Simulation summary

* Mn₄CoNiCu₂Sb₄ (I4̄2m): DFT (PBEsol) density 7.741 g/cm³, mean distance to the nearest neighbour 2.521 Å, lattice constant a 5.872 Å, lattice constant c 11.84 Å, mean distance from Co to its 8 nearest neighbours 2.507 Å, mean distance from Ni to its 8 nearest neighbours 2.533 Å
* Zr₂N (P4₂/mnm), N-site C, substituted fraction x = 1/8: r2SCAN meta-GGA density of states within about 0.4 eV of the Fermi level 0.481 states/eV per atom
* Ti₃Cr₂MoN₆ (P6̄): DFT (PBEsol) largest spin moment on one atom 0.359 μB, energy of mixing from TiMoN2 and TiCrN2 in the P-6 structure 2.196 meV/atom
* anti-ThCr2Si2-type La₂BiO₂: DFT (PBEsol) density of states within about 0.4 eV of the Fermi level 0.169 states/eV per atom
* Fe5Co (Cmmm), (010) surface, 4.0 Å film: DFT (PBE) surface energy 2.37 J/m2
* LiAlO₂(0 0 1) (P4₁2₁2), slab thickness = 4.7 Å: HSE06@PBE electron affinity 2.27 eV
* Zn₂PBr (R3m): PET-OMAD-S+D3(BJ) (machine-learned potential) volume 22.0 Å³/atom
* Ga₄AlP₅(112̄0) (R3m), slab thickness = 3.8 Å: DFT (PBEsol) mean distance to the nearest neighbour 2.285 Å, distance between the film's outermost nuclei 2.370 Å, shortest distance between two atoms 2.280 Å
* AlBN₂(112̄0) (P3m1), slab thickness = 7.1 Å: DFT (PBEsol) electron affinity 2.55 eV
* TiN, N-site P, substituted fraction x = 1/16: DFT-LDA density of states within about 0.4 eV of the Fermi level 0.418 states/eV per atom
* AuZn(101̄0) (P6₃/mmc), slab thickness = 3.4 Å: DFT (PBEsol) surface energy 0.74 J/m2
* TiNiGe₂(1 0 0) (Pmn2₁), slab thickness = 7.8 Å: DFT (PBEsol) surface energy 1.30 J/m2
* SnSiGe₂ (P1), neutral Si vacancy (site 3 of 3), 24-atom supercell, referenced to the pure elements: PET-OMat-S (machine-learned potential) formation energy 1.18 eV
* ZrTiS₂(1 1 0) (P4mm), slab thickness = 9.8 Å: DFT (PBEsol) surface energy 0.65 J/m2
* CSi₃(112̄0) (R3m), slab thickness = 6.7 Å: DFT (PBEsol) work function 4.81 eV
* Ti₂AlC MAX phase (P6₃/mmc): DFT (PBE) volume 14.0 Å³/atom
* VNbO₄ (I4̄m2): AM05 magnetic moment 0.30 μB/atom
* alpha-cristobalite SiO₂(1 0 0) (P4₁2₁2), slab thickness = 5.0 Å: DFT-LDA (remark: doubtful: it includes the strain energy of another functional's geometry) surface energy 0.77 J/m2 [lab value: SiO2 (amorphous, fused silica): mean surface energy 0.3 J/m² (approximate, solid-vapour)]
* SnC(101̄0) (P6₃mc), 12.3 Å film with H-terminated surfaces: DFT (PBEsol) distance between the film's outermost nuclei other than H 11.27 Å, shortest distance between two atoms other than H 2.159 Å
* Ga₅AlAs₆ (P1), neutral As on the Ga site (site 2 of 5), 24-atom supercell, referenced to the pure elements: DFT (PBEsol) (remark: doubtful) formation energy 1.92 eV
* Zr₂SnGeO₈ (I4̄2m): DFT (PBE) electron effective mass 0.41 m_e
* WMoSe₂Te₂ (P6̄m2), neutral W self-interstitial, 24-atom supercell, referenced to the pure elements: rev-vdW-DF2 formation energy 4.32 eV
* CrSiTe3 (R-3), sheet, 1 layer: rVV10 calculated band gap 0.52 eV [lab value: bulk CrSiTe3 (layered rhombohedral R-3): band gap 0.4 eV (single crystal, 300 K, UV-visible absorption)]
* L10 FePd(1 1 0), slab thickness = 7.7 Å: DFT (PBE) mean distance to the nearest neighbour 2.600 Å, distance between the film's outermost nuclei 5.815 Å, shortest distance between two atoms 2.571 Å
* ZnFe₂HfO₆ (R3), neutral O vacancy (site 2 of 2), 40-atom supercell, referenced to the pure elements: DFT (PBE) formation energy 4.03 eV
* FeCoB (Pbcm): DFT (PBE) lattice constant a 5.026 Å, lattice constant b 5.031 Å, lattice constant c 4.204 Å, density 7.847 g/cm³, mean distance to the nearest neighbour 2.132 Å, shortest distance between two atoms 2.102 Å
* HfTe₂ (P3̄m1), two-dimensional crystal, 2-layer slab: revPBE work function 4.63 eV
* fluorite-type CoSi2 (Fm-3m), (110) surface, 5.6 Å film: r2SCAN meta-GGA density of states within about 0.2 eV of the Fermi level 0.465 states/eV per atom
* Co₂HfSi₂(1 0 0) (I4/mmm), slab thickness = 3.7 Å: DFT (PBEsol) density of states within about 0.2 eV of the Fermi level 0.881 states/eV per atom
* Sn₂SSe(1 0 0) (Pmn2₁), slab thickness = 4.1 Å: vdW-DF electron affinity 3.99 eV
* Mg₄InSb (R3̄m), neutral Mg on the In site, 24-atom simulation cell: DFT (PBE) density of states within about 0.4 eV of the Fermi level 0.251 states/eV per atom
* Sc₂InN₃(101̄0) (P3̄m1), slab thickness = 11.2 Å: r2SCAN meta-GGA ionization potential 3.73 eV